Hf2MoTl (Fm-3m) was studied in r2SCAN, where its net spin moment equals 0.0 μ_B/atom.

A neutral Y vacancy in Y4AgS2 (Cmcm) (Y-rich) was studied in r2SCAN, where its formation enthalpy equals 2.4 eV.

CaAl2Si2-type BaCd2As2 was studied in r²SCAN+rVV10, where its formation enthalpy equals -0.8 eV/atom.

Within r2SCAN, CaWO4 (P2/c) is found to have a B_0 of 84 GPa. In the lab, CaWO4 (scheelite, I41/a) shows a bulk modulus of 76.5 GPa (single crystal, 298 K, adiabatic).

Within r2SCAN, a (212) slab of GdHfRh2 (P4/mmm) is found to have a surface energy of 1.5 J/m2.

Within r2SCAN, a (211) slab of Ta3B2 (P4/mbm) is found to have a work function φ of 4.1 eV.

Within r2SCAN, Zr2Ta3Ge4 (P21/c) is found to have a net spin moment of 0.0 μ_B/atom.

Within r2SCAN, the (1-10) surface of Gd3CuO6 (P-1) is found to have a surface energy of 0.9 J/m2.

tetradymite-type Bi2Te2Se was studied in optB88-vdW, where its mass density equals 7.42 g/cm^3 and its ΔE vs. competing phases equals -10 meV per atom. In the lab, Bi2Te2Se (R-3m) shows a density of 7.5 g/cm³ (kawazulite).

Within r2SCAN, a dilute Cu solute in LuAg4 (I4/m) is found to have a dilute heat of solution of Cu of 0.31 eV, an enthalpy of solution of Cu at saturation of 0.44 eV, a change in supercell volume due to one Cu atom of -5.1 Å^3 and an enthalpy of solution at saturation relative to that from the pure element of 0.13 eV.

Within r2SCAN, a (011) slab of Mg5Rh14B10 (Fmmm) is found to have a surface energy of 1.8 J/m2.

Within r2SCAN, a (0001) slab of ErCu3Se3 (P-31m) is found to have a surface energy of 0.4 J/m2.

Within r2SCAN, TaPt3 (P63/mmc) is found to have a net spin moment of 0.0 μ_B/atom.

PbCuO2 (Imma) was studied in r2SCAN, where its maximum atomic magnetic moment μ_max equals 0.55 Bohr magnetons, its J_s equals 0.00 T and its energy gain of the FM state over the most stable alternative spin configuration equals -79 meV per magnetic atom.

TlSc15Ta16O64 (C2) was studied in r2SCAN, where its formation enthalpy equals -3.4 eV/atom.

Within r2SCAN, GaIrO4 (P21/c) is found to have an elongation of the equilibrium morphology of 1.37, a flatness of the Wulff construction of 1.006, a largest {hkl} Wulff area fraction of 56 %, a weighted surface energy of the Wulff shape of 1.46 J/m2, a formation energy at a particle size of 5 nm of -1.223 eV/atom and a degree of sphericity of the equilibrium crystal habit of 0.89.

ZnIn2O4 (P4122) was studied in r2SCAN, where its net spin moment equals 0.0 μ_B/atom.

Sr3As4 (Fdd2) was studied in r2SCAN, where its ε_elec from r2SCAN equals 9.70.

Within r2SCAN, a (112) slab of chalcopyrite BeGeP2 (remark: may be polar) is found to have a surface energy of 1.3 J/m2.

A (21-31) slab of Ta11NbN12 (R32) was studied in r2SCAN, where its surface energy equals 3.3 J/m2.

NASICON-type NaZr2(AsO4)3 was studied in r2SCAN, where its mass density equals 3.66 g/cm^3, its ΔE vs. competing phases equals -33 meV per atom and its atomization energy per atom equals 5.33 eV/atom.

A dilute Lu solute in ScHf6N8 (Fm-3m) was studied in r2SCAN, where its dilute heat of solution of Lu equals -2.31 eV, its enthalpy of solution of Lu at saturation equals 0.79 eV and its change in supercell volume due to one Lu atom equals 3.3 Å^3.

Within HSE06, Sr5Ta4O15 (P-3m1) is found to have a bulk modulus K at the HSE06 level of 135 GPa, a shear modulus calculated with the HSE06 hybrid functional of 57 GPa and a Young's modulus calculated with HSE06 of 150 GPa.

Tm4RuCd3 (P4/mmm) was studied in r2SCAN, where its mass density equals 10.03 g/cm^3, its ΔE vs. competing phases equals 9 meV per atom and its DOS at E_F equals 0.56 per eV per atom.

Within PBEsol, the (20-1) surface of Y2PtGe (P21/m) is found to have a surface energy of 1.3 J/m2.

Within r2SCAN, Y2SiP (Cmcm) is found to have a shear modulus of elasticity of 60 GPa and an E of 147 GPa.

Within r²SCAN+rVV10, Hg5TeSe4 (P3m1) (remark: metallic, and in good metals electrons carry most of the heat) is found to have a mean sound velocity (Debye average) of 1.35 km/s, a highest acoustic velocity v_max over all propagation directions of 3.17 km/s, a lowest elastic wave velocity along any direction of 1.08 km/s, an acoustic impedance Z (polycrystal) of 22.8 MRayl and a κ_min (Cahill, 300 K) of 0.30 W m-1 K-1.

A (102) slab of Sr2AgScO4 (P4/mmm) was studied in r2SCAN, where its surface energy equals 0.8 J/m2.

SrZnO2 (Pnma) was studied in HSE06, where its calculated E_g (direct) equals 3.85 eV, its calculated band gap in the presence of spin-orbit coupling equals 3.85 eV, its mass density equals 5.57 g/cm^3 and its ΔE vs. competing phases equals 0 meV per atom. Experiment gives SrZnO2 (Pnma) a band gap of 3.95 eV (nanostructure, optical absorption edge).

BaFe2(PO4)2 (P21/c) was studied in r²SCAN+U, where its shear modulus of elasticity equals 35 GPa and its E equals 92 GPa.

InGe2Bi (I-42d) (compare: elements) was studied in LDA, where its V_LDA equals 29.58 Å^3/atom and its E_f (LDA) equals 0.191 eV/atom.

La5Nb2O12 (C2/m) was studied in r2SCAN, where its elongation of the equilibrium morphology equals 1.48, its flatness of the Wulff construction equals 1.149, its largest {hkl} Wulff area fraction equals 52 %, its weighted surface energy of the Wulff shape equals 0.85 J/m2, its formation energy at a particle size of 5 nm equals -3.406 eV/atom and its degree of sphericity of the equilibrium crystal habit equals 0.88.